Calculated properties

cubic FeYSr2O6 in Fm-3m by DFT-PBEsol (remark: not the ground state) -> VRH Poisson's ratio 0.321, polycrystalline longitudinal elastic wave velocity vl 6.611 km/s, polycrystalline transverse sound velocity 3.391 km/s, θD from the mean sound velocity 484.0 K
orthorhombic GaPtLa2 in Amm2 by DFT-PBEsol -> VRH Poisson's ratio 0.424, polycrystalline longitudinal elastic wave velocity vl 3.114 km/s, polycrystalline transverse sound velocity 1.134 km/s, θD from the mean sound velocity 130.5 K
ZrPtSn in F-43m by DFT-r2SCAN -> VRH Poisson's ratio 0.293, polycrystalline longitudinal elastic wave velocity vl 4.819 km/s, polycrystalline transverse sound velocity 2.606 km/s, θD from the mean sound velocity 310.8 K
PdTl2Cl6 in Fm-3m by BLYP -> VRH Poisson's ratio 0.335, polycrystalline longitudinal elastic wave velocity vl 2.134 km/s, polycrystalline transverse sound velocity 1.063 km/s, θD from the mean sound velocity 114.0 K
cubic lead (Pb) in Fm-3m by LAK -> VRH Poisson's ratio 0.377, polycrystalline longitudinal elastic wave velocity vl 2.091 km/s, polycrystalline transverse sound velocity 0.930 km/s, θD from the mean sound velocity 95.64 K; vs experiment: Poisson's ratio = 0.44 (polycrystal, 295 K), longitudinal speed of sound = 2160 m/s, or 2.16 km/s (298 K, annealed), transverse speed of sound = 0.7 km/s (isotropic), Debye temperature = 105 K (low-temperature value)
cubic In3BN4 in P-43m by DFT-HSE06 -> VRH Poisson's ratio 0.291, polycrystalline longitudinal elastic wave velocity vl 6.605 km/s, polycrystalline transverse sound velocity 3.587 km/s, θD from the mean sound velocity 515.1 K
CsAlH4 in F-43m by DFT-HSE06 -> VRH Poisson's ratio 0.245, polycrystalline longitudinal elastic wave velocity vl 2.506 km/s, polycrystalline transverse sound velocity 1.456 km/s, θD from the mean sound velocity 172.3 K
orthorhombic SnPdPtMg in Pmmm by DFT-PBEsol -> VRH Poisson's ratio 0.378, polycrystalline longitudinal elastic wave velocity vl 4.120 km/s, polycrystalline transverse sound velocity 1.826 km/s, θD from the mean sound velocity 240.5 K
orthorhombic Ag2PtCo3Sc2 in Fmmm by DFT-PBEsol -> VRH Poisson's ratio 0.296, polycrystalline longitudinal elastic wave velocity vl 5.104 km/s, polycrystalline transverse sound velocity 2.745 km/s, θD from the mean sound velocity 375.0 K
cubic Ni5Sc in F-43m by DFT-HSE06 -> VRH Poisson's ratio 0.294, polycrystalline longitudinal elastic wave velocity vl 6.046 km/s, polycrystalline transverse sound velocity 3.268 km/s, θD from the mean sound velocity 472.9 K
half-Heusler NiTiGe by DFT-PBEsol -> VRH Poisson's ratio 0.262, polycrystalline longitudinal elastic wave velocity vl 6.441 km/s, polycrystalline transverse sound velocity 3.656 km/s, θD from the mean sound velocity 495.6 K
Ti7AlN2 in Fm-3m by DFT-PBEsol -> VRH Poisson's ratio 0.295, polycrystalline longitudinal elastic wave velocity vl 7.797 km/s, polycrystalline transverse sound velocity 4.205 km/s, θD from the mean sound velocity 581.8 K
cubic Cs2SiH6 in Fm-3m by DFT-PBEsol -> VRH Poisson's ratio 0.284, polycrystalline longitudinal elastic wave velocity vl 3.017 km/s, polycrystalline transverse sound velocity 1.658 km/s, θD from the mean sound velocity 217.6 K
Cs2PdH6 in Fm-3m by DFT-PBEsol -> VRH Poisson's ratio 0.318, polycrystalline longitudinal elastic wave velocity vl 2.401 km/s, polycrystalline transverse sound velocity 1.240 km/s, θD from the mean sound velocity 153.7 K
orthorhombic CuRu3 in Pmmm by DFT-PBEsol -> VRH Poisson's ratio 0.281, polycrystalline longitudinal elastic wave velocity vl 6.514 km/s, polycrystalline transverse sound velocity 3.598 km/s, θD from the mean sound velocity 508.5 K
monoclinic ZnSn2Pb3Te6 in C2/m by DFT-PBEsol -> VRH Poisson's ratio 0.286, polycrystalline longitudinal elastic wave velocity vl 3.144 km/s, polycrystalline transverse sound velocity 1.720 km/s, θD from the mean sound velocity 182.2 K
orthorhombic CuNiCa2 in Amm2 by DFT-PBEsol -> VRH Poisson's ratio 0.283, polycrystalline longitudinal elastic wave velocity vl 4.389 km/s, polycrystalline transverse sound velocity 2.413 km/s, θD from the mean sound velocity 286.9 K
orthorhombic Hf2ScN in Cmmm by DFT-PBEsol -> VRH Poisson's ratio 0.310, polycrystalline longitudinal elastic wave velocity vl 4.403 km/s, polycrystalline transverse sound velocity 2.310 km/s, θD from the mean sound velocity 297.5 K
Sn4Te4SeS in P2/m by vdW-DF2 -> VRH Poisson's ratio 0.415
cubic AlCuIrNb in F-43m by DFT-HSE06 -> VRH Poisson's ratio 0.389
YCu2Sn in Fm-3m by DFT-PBEsol -> VRH Poisson's ratio 0.328, polycrystalline longitudinal elastic wave velocity vl 4.372 km/s, polycrystalline transverse sound velocity 2.213 km/s, θD from the mean sound velocity 284.8 K
cubic InSc7 in Fm-3m by DFT-PBEsol -> VRH Poisson's ratio 0.275, polycrystalline longitudinal elastic wave velocity vl 5.170 km/s, polycrystalline transverse sound velocity 2.881 km/s, θD from the mean sound velocity 335.2 K
cubic CdCaNaSb in F-43m by DFT-PBEsol -> VRH Poisson's ratio 0.233, polycrystalline longitudinal elastic wave velocity vl 3.673 km/s, polycrystalline transverse sound velocity 2.168 km/s, θD from the mean sound velocity 240.4 K
orthorhombic PtNiW2 in Pmmm by DFT-PBEsol -> VRH Poisson's ratio 0.338, polycrystalline longitudinal elastic wave velocity vl 4.954 km/s, polycrystalline transverse sound velocity 2.449 km/s, θD from the mean sound velocity 338.8 K
rock-salt scandium phosphide in Fm-3m by DFT (LDA) -> VRH Poisson's ratio 0.240, polycrystalline longitudinal elastic wave velocity vl 7.525 km/s, polycrystalline transverse sound velocity 4.401 km/s, θD from the mean sound velocity 557.9 K
cubic AlRhRuTi in F-43m by DFT-PBEsol -> VRH Poisson's ratio 0.263, polycrystalline longitudinal elastic wave velocity vl 6.864 km/s, polycrystalline transverse sound velocity 3.892 km/s, θD from the mean sound velocity 539.2 K
cubic SnPtCuSc in F-43m by DFT-PBEsol -> VRH Poisson's ratio 0.408
InNbO4 in F-43m by DFT-PBEsol -> VRH Poisson's ratio 0.435, polycrystalline longitudinal elastic wave velocity vl 5.880 km/s, polycrystalline transverse sound velocity 1.988 km/s, θD from the mean sound velocity 218.3 K
Ba2RhVO6 in Fm-3m by DFT-r2SCAN -> VRH Poisson's ratio 0.276, polycrystalline longitudinal elastic wave velocity vl 6.606 km/s, polycrystalline transverse sound velocity 3.674 km/s, θD from the mean sound velocity 525.5 K
Hf4CB3 in Pm-3m by DFT-PBEsol -> VRH Poisson's ratio 0.250, polycrystalline longitudinal elastic wave velocity vl 5.430 km/s, polycrystalline transverse sound velocity 3.136 km/s, θD from the mean sound velocity 437.8 K
orthorhombic PdPtRhY in Pmmm by DFT-PBEsol -> VRH Poisson's ratio 0.311, polycrystalline longitudinal elastic wave velocity vl 4.687 km/s, polycrystalline transverse sound velocity 2.453 km/s, θD from the mean sound velocity 321.5 K
WRuCoPd in Pmmm by DFT-PBEsol -> VRH Poisson's ratio 0.273, polycrystalline longitudinal elastic wave velocity vl 5.970 km/s, polycrystalline transverse sound velocity 3.337 km/s, θD from the mean sound velocity 466.9 K